LiSr2AlO4 in Cmc21
functional: GGA-PBE
ρ: 4.07 g/cm³
energy above the convex hull of competing phases: 63 meV per atom
E_coh per atom: 5.25 eV atom⁻¹

O3 Ra1 Ti1 in Pm-3m, cubic
functional: r²SCANh
volume per atom: 13.2 Å^3/atom

Ge2 Os2 Y1 in I4/mmm, tetragonal
functional: r²SCAN
net magnetization: 0.00 μB/atom

B2 F8 K1 Na1 in R-3, rhombohedral
functional: HSE
net magnetization: 0.00 μB/atom

CaFe2Os2B4 in P-4
functional: GGA-PBE
ρ: 9.12 g/cm³
E_coh per atom: 6.28 eV atom⁻¹
density of states at the Fermi level: 0.30 per eV per atom

MgNiN in P42/mmc
functional: GGA-PBE
volume per atom: 12.2 Å^3/atom

BaHgZn in Pnma
functional: r²SCAN
net magnetization: 0.00 μB/atom

Mn1 O4 Sc1 Ti1 in Cmc21, orthorhombic
functional: r²SCAN+U
volume per atom: 10.8 Å^3/atom

I3 Kr1 Mo1 in P63/mmc, hexagonal
functional: r²SCAN+rVV10
ρ: 4.91 g/cm³
energy above the convex hull of competing phases: 10 meV per atom
E_coh per atom: 2.39 eV atom⁻¹

Cs3 F9 W2 in R3m, rhombohedral
functional: r²SCAN+U
net magnetization: 0.00 μB/atom

Ac1 Au1 Sb1 in P63/mmc, hexagonal
functional: r²SCAN
heat of formation: -1.08 eV atom⁻¹

LaNi2SbO6 in P63/m, compare: mixture
functional: RPBE against the same mixture
RPBE energy relative to the mixture of competing phases: -1 meV per atom

Cl4 Fe1 Gd2 Sc2 in Cc, monoclinic
functional: r²SCAN
computed minimum direct energy gap: 0.12 eV

Lu2 Pb1 Se4 in Cmcm, orthorhombic
functional: HSE06+D3
computed minimum direct energy gap: 2.32 eV
ρ: 8.09 g/cm³
energy above the convex hull of competing phases: 10 meV per atom
measured: Lu2 Pb1 Se4 (orthorhombic, Pnma): density 7.8206 g/cm³ (calculated from X-ray cell)

RbSnI3 in Pnma
functional: r²SCAN
volume per atom: 44.9 Å^3/atom
measured: volume 41.84 Å³/atom (diffraction)

monoclinic CuF2 in P21/c, monoclinic
functional: r²SCAN
net magnetization: 0.00 μB/atom

MoRuP in Pnma, no spin
functional: r²SCAN
heat of formation: -0.55 eV atom⁻¹

K1 Li2 Te2 in I4/mmm, tetragonal
functional: GGA-PBE
heat of formation: -0.89 eV atom⁻¹

TlYTe2 in P-3m1
functional: r²SCAN+rVV10
ρ: 6.56 g/cm³
E_coh per atom: 4.14 eV atom⁻¹
measured: TlYTe2 (monoclinic): density 6.7 g/cm³ (X-ray density)

Cs2PtAs2 in Cmcm
functional: HSE06 with spin-orbit coupling
HSE06 direct–fundamental gap difference including SOC: 0.22 eV
spin–orbit lowering of the HSE06 gap Eg: 0.01 eV

I3 Li1 Ni1 in P6322, hexagonal
functional: r²SCAN+rVV10
heat of formation: -0.68 eV atom⁻¹

As1 Ca1 Rb1 in F-43m, cubic
functional: r²SCAN+rVV10
net magnetization: 0.00 μB/atom

Cl6 K1 Os1 in I-4, tetragonal
functional: r²SCAN
maximum local moment m_max: 1.64 μB
volume magnetization μ0M: 0.00 T
energy of the lowest non-ferromagnetic order relative to the ferromagnetic state: -16 meV per magnetic atom

Ag9 Al8 U2 in R-3m, rhombohedral
functional: GGA-PBE
heat of formation: -0.02 eV atom⁻¹